Computed values

compound, symmetry, system, functional, remark, highest-frequency Γ mode without LO–TO splitting [cm⁻¹], observed
δ-WN, P-6m2, -, CHGNet 0.3.0 (machine-learned potential), without LO-TO splitting, 293, -
alpha-diplatinum silicide, -, +2.4% biaxial strain in the (110) plane, PET-MAD-S 1.6 (machine-learned potential), doubtful; without LO-TO splitting, 305, -
BC2N, "P2221, #17", "-2.4% biaxial strain in the (010) plane, other dimensions held", GGA-PBE, without LO-TO splitting, 1283, -
CdCuO2, "P4/mmm, #123", -, AM05, without LO-TO splitting, 596, -
ScInN2, "P3m1, #156", on the lattice of ScGaN2, GGA-PBEsol, without LO-TO splitting, 664, -
CuPt-ordered InGaSb2, "R3m, #160", at 4 GPa, GGA-PBE, without LO-TO splitting, 222, -
Ir3NiGeSi3, "Pm, #6", -, SevenNet-l3i5 (machine-learned potential), without LO-TO splitting, 392, -
In6AlN7, "I-4m2, #119", -, PET-OMAD-S (machine-learned potential), without LO-TO splitting, 624, -
rock-salt lanthanum antimonide, "Fm-3m, #225", "+2% biaxial strain in the (001) plane, other dimensions held", GGA-PBE, without LO-TO splitting, 120, -
L10 TiGa, "P4/mmm, #123", -1.2% uniaxial strain along [001], r2SCAN meta-GGA, without LO-TO splitting, 275, -
Mg2GaVP4, I-4, "+2% biaxial strain in the (100) plane, other dimensions held", PET-OMAD-S (machine-learned potential), without LO-TO splitting, 405, -
HfZrO4, P-4m2, "+3% uniaxial strain along [001], other dimensions held", GGA-PBE, without LO-TO splitting, 635, -
nickel chloride (NiCl2), -, "2D sheet, +2.4% biaxial strain in its plane", PET-OMat-S (machine-learned potential), without LO-TO splitting, 251, -
C40 chromium disilicide, -, -1.2% uniaxial strain along [0001], GGA-PBEsol, without LO-TO splitting, 493, "unstrained CrSi2 (P6422): highest zone-centre phonon 456 cm⁻¹ (single crystal, 295 K, circularly polarised Raman)"
L21 ZnCo2Ge, -, -, SevenNet-0 (machine-learned potential), without LO-TO splitting, 207, -
YAl4N5, I4/mmm, -, GGA-PBEsol, without LO-TO splitting, 831, -
Cu2Mn2AsP, "P4mm, #99", -, SevenNet-l3i5 (machine-learned potential), not the ground state; without LO-TO splitting, 347, -
Mg2Zn2S3Te, "P3m1, #156", -, PET-OMat-S (machine-learned potential), without LO-TO splitting, 370, -
Cu8SeS4Te3, Cmm2, -, PET-OMat-S (machine-learned potential), without LO-TO splitting, 351, -
MgLu2O4, "I4/mmm, #139", at 3 GPa, MACE-MPA-0+D3(BJ) (machine-learned potential), without LO-TO splitting, 951, -
zirconium nickel tin half-Heusler, -, -2% biaxial strain in the (001) plane, DFT-LDA, without LO-TO splitting, 246, -
NaLiTa2Se6, "Cmmm, #65", -, MACE-MPA-0 (machine-learned potential), without LO-TO splitting, 221, -
willemite-II Si3N4, I-43d, +3% biaxial strain in the (111) plane, GGA-PBE, without LO-TO splitting, 866, "unstrained Si3N4 (beta, P63/m): highest zone-centre phonon 1045 cm⁻¹ (ceramic, 300 K, micro-Raman)"
RhNi4, "R-3m, #166", -, PET-OMat-S (machine-learned potential), without LO-TO splitting, 285, -
ReMn5Pt2, "Amm2, #38", -, MACE-MPA-0 (machine-learned potential), without LO-TO splitting, 212, -
Al5P3Sb2, "R3m, #160", -, PET-MAD-S 1.6 (machine-learned potential), without LO-TO splitting, 438, -
boron antimonide (BSb), -, 2D sheet, r2SCAN meta-GGA, without LO-TO splitting, 736, -
ZrO2, P42/nmc, at 2.5 GPa, GGA-PBEsol, without LO-TO splitting, 654, "ZrO2 (tetragonal, P42/nmc) at ambient pressure: highest zone-centre phonon 648 cm⁻¹ (powder, Raman spectroscopy)"
Zn2SnGeO6, R3, -, MACE-MPA-0+D3(BJ) (machine-learned potential), without LO-TO splitting, 685, -
rock-salt VC, Fm-3m, +1.6% biaxial strain in the (001) plane, GGA-PBEsol, without LO-TO splitting, 586, -
MgZnO2, "R-3m, #166", -1.5% biaxial strain in the (0001) plane, GGA-PBE, without LO-TO splitting, 534, -
Ag2MnSi, Fm-3m, -, PET-OMat-S (machine-learned potential), without LO-TO splitting, 174, -